DFT results

Compound; Space group; System; Functional; Result; measured
cubic perovskite BaNbO₃; Pm3̄m; -2% biaxial strain in the (001) plane; PBE; volume 13.7 Å³ per atom; unstrained BaNbO3 (Pm-3m): volume = 13.18 Å³/atom (diffraction)
Al2PAs; R3m; -; TPSS; theoretical band gap 1.45 eV; -
Mg2AsI; R3m; -; PBEsol; "lattice constant a 4.420 Å; lattice constant c 22.14 Å; density 3.331 g/cm³; mean distance to the nearest neighbour 2.609 Å; shortest distance from I to its first shell of neighbours 2.942 Å; longest distance from I to its first shell of neighbours 3.305 Å"; -
LaPtGe; I4₁md; -; r2SCAN; volume 23.0 Å³ per atom; -
tetragonal HfO₂; -; -; PBE; "mean electronic relative permittivity 4.982; long-wavelength refractive index (mean over directions) 2.232; birefringence (extraordinary less ordinary index) -0.088"; HfO2 (phase not stated): electronic permittivity = 4 (refractive index squared), refractive index = 1.95 (infrared)
Mg₂Zn₃S₄Se; R3m; +3% biaxial strain in the (0001) plane; PET-MAD-S 1.6 (machine-learned potential); volume 22.3 Å³ per atom; -
TiPb3O6; P4/mmm; -; PBEsol; volume 13.6 Å³ per atom; -
NaLiY₂Se₄; Cm; -; r2SCAN; hole mass (harmonic mean over directions) 0.467 m_e; -
Sn₂ZrPbO₆; Fm3̄m; -; MACE-MPA-0 (machine-learned potential); formation energy -1.64 eV per atom; -
CaC2-type BaC₂; -; -; HSE06@PBE; theoretical band gap 2.82 eV; -
TaNb2CN2; Immm; +3% biaxial strain in the (001) plane; revPBE; theoretical band gap 0.00 eV; -
SmCr₆Pb₄; Amm2; -; PBE; volume 21.6 Å³ per atom; -
Co₃NiSi₈; R3̄m; -3% uniaxial strain along [1-100], other dimensions held; PET-OMAD-S (machine-learned potential); "energy relative to the unstrained cell 11.13 meV/atom; uniaxial stress, positive in tension -9.424 GPa"; -
BiVBr₆; -; freestanding sheet, +2% uniaxial strain along a shortest lattice vector; WC; electron affinity 5.72 eV; -
ZrMoCu6; Pmm2; -; PBE; density of states within about 0.2 eV of the Fermi level 0.432 states/eV per atom; -
tetragonal Ba₂CoSi₂O₇; -; -; PBE+U; net magnetic moment 0.00 μB per atom; -